DFT results

Zr₃AlC₂ MAX phase, Ge_C, doped with 25% germanium by DFT (r2SCAN) => unit-cell edge length a 3.319 Å, unit-cell edge length c 21.49 Å, doped-site bond distance d_avg, averaged over the 6 nearest neighbours 2.899 Å, change in average atomic volume 6.746 %
VSnS₄ (P2₁/c, No. 14) by DFT (PBEsol) => unit-cell edge length a 5.857 Å, lattice constant b 6.182 Å, unit-cell edge length c 6.211 Å
MgIrAgIn (F4̄3m, No. 216) by DFT (r2SCAN) => unit-cell edge length a 6.485 Å
α-GeTe (R3m) by DFT (r2SCAN) => unit-cell edge length a 4.186 Å, unit-cell edge length c 11.07 Å; vs experimental value: a = 4.16, c = 10.677 Å (powder XRD)